C6H4Cl2O2 (P21/c): theory against experiment

Volume. Calculations give 11.61 Å³/atom with r2SCAN+rVV10. Experiment gives 12.42 Å³/atom (296 K, diffraction) and 12.20 Å³/atom (294 K, diffraction).